DFT results

ordered Sn0.25Ge0.125Si0.625 in P1, no. 1; AM05; E_form: 0.10 eV/atom
Bi4Sb2Te9 in C2/m, sheet, 1 layer; PBE+D3(BJ); computed Eg^dir: 1.070 eV
Ta3ZrC4 in Pm-3m, no. 221; DFT (PBE) (remark: doubtful); DOS within ~0.4 eV of EF: 0.317 states/eV per atom
GaMnNi2, (100) slab, about 8 Å thick ({110} on the underlying tetragonal axes), with Re for the outermost Mn; DFT (PBE); E_vac − EF: 4.87 eV
NiCoSi4(110) slab in C2/m, no. 12, 10.8 Å film; DFT (PBEsol); computed band gap: 0.00 eV
ordered InCl0.5Br0.5 in Amm2, no. 38, 2D sheet, 1 layer; rev-vdW-DF2; energy of cleavage: 0.31 J/m2
ordered ScIn0.5Al0.5O3 in R3, no. 146, neutral missing In atom (VIn), 40-atom cell, from the pure elements; DFT (PBEsol); defect formation energy: 7.81 eV
zinc-blende GaN in F-43m, (110) surface, 8.0 Å film; DFT (PBE); ionisation energy: 5.72 eV [measured: GaN (P63mc): ionisation energy = 7.5 eV (p-type; sum of electron affinity and band gap)]
AlIn2Sb3 in P3m1, no. 156, Ga incorporated on the Al sublattice (GaAl), 1 in 4; DFT-LDA (remark: doubtful: it includes the strain energy of another functional's geometry); substitution energy: 0.15 eV
ordered TiSTe0.25Se0.75 in P3m1, no. 156, 2D sheet, 2 layers; PBE+D3(BJ); DOS within ~0.2 eV of EF: 0.275 states/eV per atom
GaIn2N3 in P3m1, no. 156, neutral missing Ga atom (VGa) (site 1 of 2), 36-atom cell, from the pure elements; rSCAN (remark: doubtful: it includes the strain energy of another functional's geometry); defect formation energy: 6.66 eV
ordered AlSe0.5S0.5, neutral missing Al atom (VAl) (next to 1 Al and 3 S) in a sheet, 36-atom cell; revPBE+D3(BJ) (remark: doubtful); E_vac − EF: 5.41 eV
MgZnSe2 in P4/mmm, As substituting for Se (next to 4 Mg and 2 Zn), 1 in 16; DFT (PBE); DOS within ~0.4 eV of EF: 0.225 states/eV per atom
VNb2ScB4 in Amm2, no. 38, Mn incorporated on the vanadium sublattice (Mn_V), 1 in 4; DFT (r2SCAN); DOS within ~0.4 eV of EF: 0.425 states/eV per atom; spin polarization ratio near the Fermi energy: 3.10 %; total spin magnetic moment of the cell: 2.022 μB; maximum local spin moment: 2.723 μB
Nb3Hf2CN4 in Immm, no. 71; SevenNet-0 (machine-learned potential); highest zone-center phonon frequency of the computed cell: 532.2 cm^-1
ScGe2SbSe5 in P3m1, no. 156, 2D sheet, 1 layer; DFT (PBE) (remark: doubtful); EA: 5.38 eV
GeBi2Te4 in R3m, sheet, 1 layer; rVV10; mean NN distance: 3.063 Å; thickness excluding van der Waals radii: 11.51 Å; lattice parameter along the a axis: 4.373 Å
ordered PtPdGe0.5Si0.5 in Pmmm, no. 47; DFT (PBEsol); DOS within ~0.4 eV of EF: 0.317 states/eV per atom
HfZrO4 in Pmmn, (010) surface, 5.4 Å film; HSE06@PBE; computed Eg^dir: 4.390 eV
GeSi2N4 in P21/m, no. 11, C incorporated on the N sublattice (CN) (site 2 of 4), 1 in 16; DFT-LDA; total spin magnetic moment of the cell: 1 μB; maximum local spin moment: 0.730 μB
ordered Ge0.5Si0.5O2(010) slab in Cmmm, no. 65, 9.2 Å film; DFT (PBE); EA: 5.43 eV
ordered Zr2Ga0.5Al0.5C in P-6m2, no. 187; DFT (PBE); lattice parameter along the a axis: 3.327 Å; lattice parameter c: 14.44 Å
Ru, (10-10) slab, about 12 Å thick; DFT (PBE); DOS within ~0.2 eV of EF: 1.218 states/eV per atom
B2 AlNi(110) slab, 8.2 Å film; revPBE; E_vac − EF: 4.49 eV [measured: work function = 4.81 eV (CsCl structure (B2), (110) face, photoemission low-energy cutoff)]
Sn3GeSi2 in P3m1, neutral Ge-on-Si antisite (next to 4 Sn), 24-atom cell, from the pure elements; DFT (PBE) (remark: doubtful); defect formation energy: -0.24 eV
ordered Hf0.5Zr0.5STe in Pm, no. 6, 2D sheet, 1 layer; PBE+D3(BJ); mean NN distance: 2.649 Å; thickness excluding van der Waals radii: 3.250 Å; lattice parameter along the a axis: 3.765 Å; unit-cell parameter b: 6.514 Å
Mo2WZrSi4 in Pmm2, no. 25, Sc incorporated on the W sublattice (ScW), 1 in 4; r2SCAN+SOC (remark: doubtful: it includes the strain energy of another functional's geometry); substitution energy: -1.30 eV
B20 CoSi in P213, Ni substituting for Co, 1 in 16; DFT (PBE); lattice parameter along the a axis: 4.433 Å; doped-site bond distance d_avg, averaged over the 13 nearest neighbours: 2.545 Å; ΔV_atom/V_atom: 0.239 %
Ni5FeCoMn in P4/mmm, no. 123; DFT (PBEsol); cell volume per atom: 10.7 Å3/atom
Cd3F2Br3Cl in Fmm2, no. 42; PET-MAD-S 1.6 (machine-learned potential); highest zone-center phonon frequency of the computed cell: 513.3 cm^-1; enthalpy of mixing ΔH_mix from the I4/mmm end members Cd3F2Br4 and Cd3F2Cl4: -0.091 meV/atom
M'-YTaO4 in P2/c; MACE-MPA-0+D3(BJ) (machine-learned potential); cell volume per atom: 12.4 Å3/atom [measured: volume = 12.21 Å³/atom (diffraction)]
Al8WTi3 in Amm2, no. 38; DFT (r2SCAN); DOS within ~0.4 eV of EF: 0.465 states/eV per atom